First-principles data

crystal & symmetry & case & method & remark & result & lab value \\
\hline
PbGe2SiO8 & C2, No. 5 & +1% uniaxial strain along [100] & HSEsol & - & calculated band-gap energy 3.18 eV & - \\
zinc blende copper(I) chloride & - & - & GFN1-xTB (tight binding) & - & transverse elastic wave velocity in the polycrystal 1.794 km s⁻¹; Debye temperature from elastic wave velocities 219.5 K & transverse speed of sound = 1.456 km/s (zincblende, Hill average from single-crystal stiffnesses, ultrasonic pulse), Debye temperature = 240 K (sphalerite, 300 K) \\
Zn2SeTe & P3m1 & +3% shear strain between [1-100] and [0001] & DFT-PBE & - & calculated band-gap energy 0.55 eV & unstrained ZnSe0.5Te0.5 (alloy, F-43m): band gap = 2.12 eV \\
Li8SiGeO8 & Amm2 & +1.6% uniaxial strain along [010] & PET-OMAD-S (machine-learned potential) & - & average volume per atom 9.3 Å3/atom & - \\
Hf3S4Se2 & Cm, No. 8 & - & PBE+D3(BJ) & - & formation energy from the elements -1.58 eV per atom & - \\
InVO4 & I41/a & - & B3LYP & - & calculated band-gap energy 3.36 eV & - \\
TaFeS4 & Cmmm, No. 65 & - & DFT (LDA) & - & calculated band-gap energy 0.00 eV & - \\
PbSiGe2 & P-4m2, No. 115 & -1% uniaxial strain along [110] & DFT-PBEsol & - & average volume per atom 25.8 Å3/atom & - \\
indium niobate & Cmmm, No. 65 & - & DFT (r2SCAN) & - & calculated lowest direct bandgap 2.524 eV & - \\
NiCoZrSi2 & I-4m2, No. 119 & - & PET-OMat-S (machine-learned potential) & - & shear modulus (VRH average) 79.07 GPa; E_Hill 204.9 GPa; C11 244.8 GPa; C12 105.8 GPa; C13 137.8 GPa; C33 258.1 GPa & - \\
MoW2Ta & P2/m, No. 10 & - & SevenNet-0 (machine-learned potential) & without LO-TO splitting & highest Γ-point phonon frequency 184 cm^-1 & - \\
Ni3Ru3P4 & Pmm2, No. 25 & +1.6% uniaxial strain along [001] & revPBE & - & electronic density of states near the Fermi level (within about 0.2 eV) 0.557 states/eV per atom & - \\
Hf2InCsO6 & P4/mmm, No. 123 & - & SCAN & doubtful: it includes the strain energy of another functional's geometry & formation energy from the elements -2.72 eV per atom & - \\
marcasite-type osmium diphosphide & - & - & GW (G₀W₀@PBE) & doubtful: the step to a band edge, which was taken from another method's bands, may not hold here & calculated band-gap energy 0.97 eV & optical gap = 1.2 eV (at 300 K, by optical reflectance, on a polycrystal) \\
YbNaSe2 & R-3m, No. 166 & - & DFT (r2SCAN) & - & average volume per atom 24.5 Å3/atom & volume = 24.67 Å³/atom (298 K, diffraction) \\
B1 silver chloride & - & -1.5% biaxial strain in the (110) plane & DFT-PBE & - & average volume per atom 21.8 Å3/atom & unstrained AgCl (Fm-3m): volume = 21.33 Å³/atom (diffraction) \\
ordered Mg0.5Zn0.5O & R-3m, No. 166 & - & SevenNet-0 (machine-learned potential) & - & bulk modulus K 158 GPa & - \\
ordered GeCd0.5Zn0.5O2 & Pm, No. 6 & - & MACE-MPA-0 (machine-learned potential) & - & lowest zone-center optical phonon frequency (negative if imaginary) -71.42 cm^-1 & - \\
CdZn3O4 & Pm & +3% biaxial strain in the (001) plane & DFT-PBE & doubtful: the gap is so narrow that the bands may be inverted & electron effective mass m* 0.07 mₑ & - \\
cesium titanium trichloride & P6_3/mmc, No. 194 & - & DFT (r2SCAN) & doubtful & maximum site-projected spin moment 1.492 Bohr magnetons & - \\
CrTaN2 & P4/mmm, No. 123 & +1.5% biaxial strain in the (001) plane & DFT-PBEsol & - & out-of-plane strain ε⊥ for the (001) orientation -0.499 % & - \\
Zr2GeSiO8 & I-4 & - & rigid-ion Morse (force field) & - & average volume per atom 10.2 Å3/atom & - \\
Al2CuAg2Ir & P-4m2, No. 115 & at 8 GPa & MACE-MPA-0 (machine-learned potential) & - & average volume per atom 17.0 Å3/atom & - \\
WSnO5 & Amm2, No. 38 & on the lattice of TiWO5 & DFT (LDA) & - & mean nearest-neighbour distance 1.861 Å; mean distance between the tin site and the 5 closest atoms 1.934 Å & - \\
titanium nitride & - & +1% uniaxial strain along [001] & DFT (r2SCAN) & without LO-TO splitting & highest Γ-point phonon frequency 525 cm^-1 & - \\
Cd2Cs2Br3F3 & R-3m, No. 166 & - & DFT (LDA) & - & calculated lowest direct bandgap 0.581 eV & - \\
TiVSi2 & Cmmm, No. 65 & - & DFT (LDA) & - & electronic density of states near the Fermi level (within about 0.2 eV) 0.660 states/eV per atom & - \\
NaSbTe2 & P3m1, No. 156 & - & PET-OMat-S (machine-learned potential) & - & average volume per atom 41.1 Å3/atom & - \\
In3Au2Pd & P3m1, No. 156 & - & DFT-PBEsol & - & mass density 11.16 g/cc; mean nearest-neighbour distance 2.741 Å; unit cell dimension a 3.523 Å; c lattice constant 11.69 Å; mean distance between the palladium site and the 6 closest atoms 2.692 Å & - \\
monoclinic sodium hydroxide & P2_1/m, No. 11 & - & DFT-PBE & doubtful & hole effective mass (harmonic mean over directions) 1.401 mₑ & - \\
ZnHgSiS4 & I-4, No. 82 & on the lattice of HgZnSiSe4 & DFT-PBE & - & mean nearest-neighbour distance 2.292 Å; mean distance between the sulfur site and the 3 closest atoms 2.441 Å & - \\
CuCrO2 & C2/m & - & DFT (r2SCAN) & - & calculated band-gap energy 1.88 eV & CuCrO2 (R-3m): band gap = 3.2 eV \\